formula  symmetry  theory  remark  result  measured
Br3 K7 Mn2 O6  #174  DFT-r2SCAN  -  ρ 2.25 g/cm3; E_compound − E_competing phases 33 meV atom⁻¹; atomization energy per atom 3.77 eV atom⁻¹  -
LiAgCoF6  P42nm  DFT-r2SCAN  -  ΔHf -2.10 eV atom⁻¹  -
CsU2Se6  Immm  DFT-r2SCAN  the magnetic order is undecided  largest site-resolved magnetic moment 2.02 μ_B; saturation magnetisation μ_0M_s 0.18 T; unsigned degree of spin polarisation at EF 35 %; lowest energy among non-FM spin configurations, referenced to FM 0.0 meV per magnetic atom  -
calcite-type VBO₃  #167  DFT-r2SCAN  -  computed minimum direct energy gap 0.42 eV  -
cubic SrMnO₃  -  r2SCAN+U  -  bulk modulus 189 GPa  SrMnO3 (4-layer polytype, P63/mmc): bulk modulus 115.6 GPa (powder, synchrotron XRD in diamond anvil cell)
O8 Pb3 Zr1  #148  DFT-r2SCAN  -  modulus of rigidity 78 GPa; Young modulus 205 GPa  -
K4Co2Ta2O11  R-3m  r2SCAN+U  -  atomic volume 14.3 A^3/atom  -
BiCdS2Br  C2/m  DFT-HSE06  -  computed bandgap 2.61 eV  -
PBrCl3  Cm  r2SCAN+D4  -  atomic volume 30.9 A^3/atom  -
Ni1 Si3 U2  #69  DFT-r2SCAN  the magnetic order is undecided  magnetic moment 0.43 μB per atom  -
Hf1 Ni1 P1  #194  DFT-r2SCAN  -  atomic volume 14.3 A^3/atom  -
GdCr2B6  Immm  DFT-r2SCAN  -  modulus of rigidity 191 GPa; Young modulus 452 GPa  -